formula, symmetry, system, theory, remark, result, experiment
InGa5PAs5, P3m1, -, DFT (PBEsol), -, lattice constant a 4.026 Å; lattice constant c 19.77 Å, -
tetragonal NbNiAl2, I-4m2, "mercury dopant on an aluminum site (Hg(Al)) (site 1 of 2), 1 out of 18", DFT (PBE), -, lattice constant a 3.842 Å; lattice constant c 8.129 Å; mean distance from the doped site to its 12 nearest neighbours 2.818 Å; change in volume per atom 1.164 %, -
ZrSi2-type HfGe2, -, -, DFT (PBEsol), -, lattice constant a 3.784 Å; lattice constant b 14.73 Å; lattice constant c 3.760 Å, "a = 3.793 Å (polycrystal, powder X-ray diffraction, on the paper's own axes)"
In4TeSeS2, P3m1, "Bi substituting for Te, under -1.5% of biaxial strain in the (0001) plane (on the ordered crystal's own axes), 1 in 4", PBE+D3(BJ), -, lattice constant a 3.976 Å; lattice constant c 16.86 Å; mean distance from the doped site to its 3 nearest neighbours 2.922 Å; change in volume per atom 0.761 %, -
monoclinic YScAl2N4, C2, "zirconium dopant on a scandium site (Zr(Sc)) (site 1 of 2), 1 out of 4", DFT (PBEsol), doubtful, lattice constant a 6.264 Å; lattice constant b 12.59 Å; change in volume per atom 0.092 %, -
rhombohedral ordered In0.5Ga0.5Bi, R3m, "selenium dopant on a bismuth site (Se(Bi)) (next to 3 Ga and 1 In), dopant: Se, 12.5%", DFT (LDA), -, lattice constant a 4.556 Å; lattice constant c 22.20 Å; mean distance from the doped site to its 4 nearest neighbours 2.705 Å; change in volume per atom -1.502 %, -
monoclinic TiTaSi4, P2/c, "zirconium dopant on a titanium site (Zr(Ti)), dopant: Zr, 16.7%", DFT (PBEsol), -, lattice constant a 4.785 Å; lattice constant b 8.591 Å; lattice constant c 4.787 Å; mean distance from the doped site to its 10 nearest neighbours 2.728 Å; change in volume per atom 1.428 %, -
rhombohedral ordered CdSe0.5Te0.5, R3m, "nitrogen dopant on a selenium site (N(Se)), dopant: N, 25%", DFT (PBEsol), -, lattice constant a 4.271 Å; lattice constant c 21.85 Å; mean distance from the doped site to its 4 nearest neighbours 2.173 Å; change in volume per atom -7.846 %, -
monoclinic WSeTe, Cm, -, PBE+D3(BJ), -, lattice constant a 27.35 Å; lattice constant b 3.388 Å; lattice constant c 5.860 Å, -
trigonal TiSnS2Se2, P3m1, -, r2SCAN+D3(BJ), -, lattice constant a 3.623 Å; lattice constant c 11.98 Å, -
rhombohedral SrAg4SbBi, R3m, "cadmium dopant on a silver site (Cd(Ag)) (next to 9 Ag, 1 Bi, 3 Sb and 1 Sr), 1 out of 16", DFT (PBEsol), -, lattice constant a 4.716 Å; lattice constant c 25.24 Å; mean distance from the doped site to its 14 nearest neighbours 3.146 Å; change in volume per atom 0.585 %, -
bcc Mo, -, "substitutional tantalum impurity (Ta(Mo)), dopant: Ta, 12.5%", DFT (PBE), -, lattice constant a 3.176 Å; mean distance from the doped site to its 8 nearest neighbours 2.750 Å; change in volume per atom 1.706 %, -
Si5GeN8, Pm, -, DFT (PBEsol), -, lattice constant a 7.680 Å; lattice constant b 2.939 Å; lattice constant c 7.703 Å, -
orthorhombic TaNbO5, Pmm2, "zirconium dopant on a tantalum site (Zr(Ta)) (7-fold site), 1 out of 4", DFT (PBE), -, lattice constant a 3.864 Å; lattice constant b 7.443 Å; lattice constant c 6.305 Å; mean distance from the doped site to its 7 nearest neighbours 2.184 Å; change in volume per atom 2.037 %, -
tetragonal SnCuO2, P4mm, "cadmium dopant on a copper site (Cd(Cu)), 1 out of 8", PBE+D3(BJ), -, lattice constant a 3.845 Å; lattice constant c 4.248 Å; mean distance from the doped site to its 4 nearest neighbours 2.314 Å; change in volume per atom 2.680 %, -
trigonal Hf4Al2CN, P-3m1, -, DFT (PBE), -, lattice constant a 3.238 Å; lattice constant c 14.30 Å, -
tetragonal Pt5InP, P4/mmm, "aluminum dopant on an indium site (Al(In)), 1 out of 4", DFT (PBE), -, lattice constant a 3.981 Å; lattice constant c 7.035 Å; mean distance from the doped site to its 12 nearest neighbours 2.813 Å; change in volume per atom -1.295 %, -
orthorhombic ordered MoS1.5Se0.5, Pmn2_1, "iron dopant on a molybdenum site (Fe(Mo)) (next to 6 S), dopant: Fe, 12.5%", PBE+D3(BJ), -, lattice constant a 3.181 Å; lattice constant b 12.21 Å; lattice constant c 5.501 Å; mean distance from the doped site to its 6 nearest neighbours 2.333 Å; change in volume per atom -0.584 %, -
rhombohedral ordered AlP0.8As0.2, R3m, "carbon dopant on a phosphorus site (C(P)) (site 1 of 4), 1 out of 12", DFT (PBE), -, lattice constant a 3.878 Å; lattice constant c 47.60 Å; mean distance from the doped site to its 4 nearest neighbours 2.017 Å; change in volume per atom -3.541 %, -
trigonal ordered W0.25Mo0.75S1.75Se0.25, P3m1, "iodine dopant on a sulfur site (I(S)) (site 2 of 7), 1 out of 28", PBE+D3(BJ), -, lattice constant a 3.171 Å; lattice constant c 24.56 Å; mean distance from the doped site to its 3 nearest neighbours 2.773 Å; change in volume per atom 1.154 %, -
rhombohedral ordered LiTa0.5Nb0.5O3, R3, -, DFT (PBEsol), -, lattice constant a 5.127 Å; lattice constant c 13.77 Å, -
2H-WS2, -, -, rev-vdW-DF2, -, lattice constant a 3.170 Å; lattice constant c 12.39 Å, "a = 3.154, c = 12.362 Å (tungstenite)"
Si5C3Ge2, Cm, "B substituting for C (site 2 of 3), 16.7% B", DFT (PBEsol), -, lattice constant a 11.81 Å; lattice constant b 3.222 Å; lattice constant c 8.576 Å; mean distance from the doped site to its 3 nearest neighbours 1.994 Å; change in volume per atom 1.999 %, -
triclinic Y2Sc2Si2O9F, P1, middle pair, DFT (PBEsol), -, lattice constant a 6.590 Å; lattice constant b 7.827 Å; lattice constant c 9.525 Å; shortest distance between the two F atoms 3.027 Å, -